At the GGA-PBEsol level, intermetallic PtPb4 (Ccce) shows a N(E) within ~0.2 eV of EF of 0.398 states/eV per atom.
According to GGA-PBE, lead zirconium oxide (Pb3Zr2O7) (I4/mmm) has an electron band mass of 0.41 mₑ.
At the GGA-PBEsol level, orthorhombic ruthenium diboride (+2% uniaxial strain along [001], other dimensions held) shows a N(E) within ~0.2 eV of EF of 0.219 states/eV per atom, a strain energy per atom of 7.865 meV atom⁻¹ and a σ_uniaxial (tensile > 0) of 13.78 GPa.
According to HSEsol, indium gallium aluminum phosphide (InGaAlP3) (P3m1) (+3% biaxial strain in the (0001) plane) has a theoretical bandgap energy of 1.57 eV.
At the GGA-PBE level, a sheet of Re2Se3S (-0.75% biaxial strain in its plane) shows an orientationally averaged effective hole mass (harmonic average) of 1.198 mₑ.
At the LAK level, scandium indium aluminum nitride (Sc2InAlN4) (C2/m) shows a theoretical minimum direct energy gap of 2.441 eV.
At the GGA-PBEsol level, intermetallic WMo (Cmmm) (+2% biaxial strain in the (100) plane) shows an a of 3.101 Å, a lattice constant b of 4.531 Å, a unit-cell edge length c of 4.543 Å, a density of 14.56 g/cm3, a ⟨dNN⟩ of 2.745 Å and a shortest center-to-vertex distance in the W coordination polyhedron of 2.745 Å.
According to r²SCAN, silicon carbide (SiC) (P63/mmc) has a V/N of 8.4 Å³/atom. In the lab, SiC (R3m) shows a volume of 10.35 Å³/atom (diffraction).